[transition-state theory on optB88-vdW//r2SCAN+rVV10] clean (100)-oriented TiN surface, reaction Ru(EtCp)(dmpd) → Ru(EtCp)* + dmpd* (Ru(EtCp)(dmpd) = (2,4-dimethylpentadienyl)(ethylcyclopentadienyl)ruthenium) at a full inhibitor layer of butanal (bound by butanal → C4H7O* + ½ H2; 5.6 per nm²), less one molecule per cell,, supercell area 1.78 nm², p_gas = 10 Pa (remark: not checked against measurements; from a constrained structure, not a true saddle; with estimated vibrations): log10 of the rate constant of the reaction from the adsorbed state in s⁻¹ (250 °C) = -40.1
[ωB97M-V/SMD//B3LYP-D4] second transition state in the aqueous oxidation of the Si-Si bond of SiH2(OH)-SiF3 (a cluster model of silicon) by HO2⁻, 3 further explicit waters, etchant at 1 mol/L, multistep oxidation; at this point: Si-O forms, Si-Si breaks, O-O breaks and 3 H transfers: Si-Si Wiberg bond order (bond to the leaving group) = 0.63, intrinsic atomic orbital charge on the central Si = 0.77 e, intrinsic atomic orbital charge on the leaving Si = 1.73 e, Si-O Wiberg bond order (forming bond) = 0.18
[rev-vdW-DF2//r2SCAN+rVV10] H-covered, 2×2-reconstructed In₀.₅Ga₀.₅P(001) surface, reaction Ga(CH3)3(g) + H* → Ga(CH3)2* + CH4(g) (exchange with a surface group; the molecule's C atom bonds to the surface group's H atom, and the rest of the molecule stays on the surface) at a surface P atom, one H atom per surface dimer, 1.28 nm² supercell (remark: not checked against measurements; one random arrangement of the alloy): activation barrier (from the adsorbed state) = 0.93 eV, transition-state energy (relative to the separated reactants) = 0.07 eV, reverse barrier (from the adsorbed products) = 1.26 eV, overall barrier (largest rise from any state to a later one, desorption included) = 0.93 eV
[ωB97M-V//PBE0-D3(BJ)] gas-phase reaction SeEt2 + HF → SeEtF + C2H6 (remark: not checked against measurements): reaction enthalpy at 298 K = 53.4 kJ/mol, Gibbs energy of reaction at 298 K and 1 bar = 47 kJ/mol, Gibbs energy of reaction at 500 K and 1 bar = 42 kJ/mol, Gibbs energy of reaction at 700 K and 1 bar = 38 kJ/mol
[optB88-vdW//r2SCAN+rVV10] clean Mo(110) surface, reaction MoOF4 → MoOF3* + F* at a full inhibitor layer of aniline (bound by aniline → C6H6N* + ½ H2; 2.6 per nm²), 1.54 nm² supercell (remark: not checked against measurements; its electronic state is in doubt; the adsorbed precursor is ionized, so this holds only at about one per cell; the inhibitors move aside, over an unknown barrier; the top may be a constrained point on the way into the layer): activation barrier (from the adsorbed state) = 1.20 eV
[PBEsol (partly with r2SCAN force constants) + T-matrix and Boltzmann transport] zinc-blende BP, substitutional H impurity at the P site, 1×10²⁰ cm⁻³ neutral defects, H displaced from the lattice site after relaxation (remark: the same calculation in r2SCAN missed its lab check; from a small supercell, whose images affect the defect strongly): mean phonon-defect scattering rate from the mass change alone (1.5 THz) = 0.034 ns⁻¹, mean phonon-defect scattering rate from the mass change alone (2 THz) = 0.11 ns⁻¹, mean phonon-defect scattering rate from the mass change alone (3 THz) = 0.51 ns⁻¹, mean phonon-defect scattering rate from the mass change alone (4 THz) = 1.6 ns⁻¹, mean phonon-defect scattering rate from the mass change alone (6 THz) = 7.9 ns⁻¹, mean phonon-defect scattering rate from the mass change alone (8 THz) = 28 ns⁻¹
[CCSD(T)//ωB97X-D3(BJ)] gaseous Ru(O2CH), name: (formato)ruthenium (remark: not checked against measurements; not a one-electron transition, so may not be a spectrum's first strong band): vertical electron affinity = 1.13 eV, anion vertical detachment energy = 1.48 eV
[scalar-relativistic CCSD(T)] Hf–Au pair (neutral atoms, isolated), lowest electronic state found, relative to the separated-atom limit (remark: not checked against measurements; lacks spin-orbit coupling, which matters here): interaction energy (1.1 Å apart) = 183.8 eV, interaction energy (1.2 Å apart) = 115.1 eV, interaction energy (1.3 Å apart) = 72.64 eV, interaction energy (1.4 Å apart) = 46.01 eV, interaction energy (1.6 Å apart) = 17.60 eV, interaction energy (1.8 Å apart) = 5.379 eV
[B3LYP-D4/C-PCM] the second transition state in the aqueous cleavage of the Si-N bond of Si(CH3)(NH2)2-NHSiH3 (a cluster model of SiCN) by HF with H3O⁺, 3 further explicit waters, etchant at 1 mol/L, its parts already together, associative path; at this point: 2 H transfers: Si-N distance (bond to the leaving group) = 1.764 Å, magnitude of the imaginary frequency = 622 cm-1
[ωB97M-V//ωB97X-D3(BJ)] gaseous CoClBr2, name: dibromochlorocobalt (remark: an electronic state is unsure): change in the cation's energy on relaxing from the neutral's geometry (the cation is rearranged) = -0.94 eV
[r2SCAN meta-GGA] CaNiH3 in Pm-3m: lattice constant a = 3.499 Å; vs measured: a = 3.551 Å (diffraction)
[DD-r2SCAN] β-Si₃N₄ in P6₃/m, No. 176, substitutional Nb impurity at the Si site, global-minimum configuration found for each charge state (remark: the supercell may bias an open shell's anisotropy; not checked against measurements): slope of the formation energy with tensile biaxial strain in the (001) plane (charge -1, Fermi level at the valence band top) = -250 meV/%, slope of the formation energy with tensile strain under uniaxial stress along [100] (charge -1, Fermi level at the valence band top, minimum over orientations) = -172 meV/%, slope of the formation energy with tensile strain under uniaxial stress along [100] (charge -1, Fermi level at the valence band top, maximum over orientations) = -18 meV/%
[r2SCAN meta-GGA] 4H-SiC (P63mc) with As on 0.781% of the C sites (3.8×10²⁰ cm⁻³), periodic array of neutral dopants, site beside 4 Si (hexagonal), at the undoped r2SCAN lattice, site symmetry 3m (remark: not checked against measurements; another form is close in energy, and other methods may prefer it): lattice strain along c if the cell were freed = 0.206 %, lattice strain perpendicular to c if the cell were freed = 0.190 %, linear lattice strain per dopant density = 5.16 Å³, computed change in the band gap from the dopants' lattice strain alone = 0.000 eV
[CCSD(T)//ωB97X-D3(BJ)] dissociative electron ionisation of isolated InCl₂(PH₃) (products: InCl₂, PH₃⁺, 2 e⁻) (remark: not checked against measurements): thermochemical threshold energy at 0 K = 10.24 eV
[HSE06 on r2SCAN geometries] amorphous InGaZnO4 of low density (5.24 g/cm³), O atom (bonded to 1 In, 1 Ga and 1 Zn; 3.18 Å from the defect) at an O vacancy holding one H (charge +1; as H on metal; the missing O was bonded to 2 Ga and 1 Zn; nearest metals Ga at 1.8 Å, Ga at 2.1 Å, Zn at 2.7 Å, In at 3.6 Å and In at 3.9 Å) (remark: such values missed their lab check; a learned potential made the glass): quadrupole coupling C_Q of ¹⁷O = 5.58 MHz
[TASK] V_O with added H near the a-HfO₂/a-SiO₂ interface, a-HfO₂ side of interface 1, d = 1.2 Å (remark: one site in one model; the passivant doesn't stay bonded at the defect; includes a wider rearrangement of the stack; the same calculation in HSE06 missed its lab check): transition level above valence band of amorphous HfO2 (+3/+1) = 2.55 eV